NiAs-type niobium monosulfide was studied in optB88-vdW, where its volume equals 16 Å^3/atom. When it is measured, the volume is 15.42 Å³/atom (diffraction).
CaMgIn4O8 (Pm) was studied in SevenNet-0+D3(BJ) (machine-learned potential) (remark: doubtful: it relaxed to a cell whose proportions differ from the given one's by over 8%), where its volume equals 14 Å^3/atom.
Within PBEsol, CaRh3InGe (P-6m2) is found to have a volume of 18 Å^3/atom.
Within PBEsol, Hf2ZrC2N (I4mm, #107) is found to have a volume of 12 Å^3/atom.
Within PBEsol, AlAsO4 (I-4) is found to have a volume of 17 Å^3/atom. As measured, AlAsO4 (P3121) has a volume of 13.63 Å³/atom (293 K, diffraction).
Within PET-OMAD-S (machine-learned potential), SrPdCuGe2 (I-4m2, #119) (at a pressure of 12 GPa) is found to have a volume of 17 Å^3/atom.
zinc-blende BeSe (F-43m) was studied in AFQMC, where its volume equals 17 Å^3/atom.
Within AM05, In4Sn (C2/m) is found to have a volume of 26 Å^3/atom.
SrSbAs (P3m1, #156) was studied in AM05, where its volume equals 29 Å^3/atom.
Within r2SCAN, TaRh2Ga (I4/mmm, #139) is found to have a volume of 15 Å^3/atom.
Sn2Si3Ge5 (R3m) was studied in HSE06, where its volume equals 24 Å^3/atom.
Within PET-OMAD-S (machine-learned potential), CrVO4-type indium phosphate is found to have a volume of 12 Å^3/atom. When it is measured, the volume is 11.75 Å³/atom (diffraction).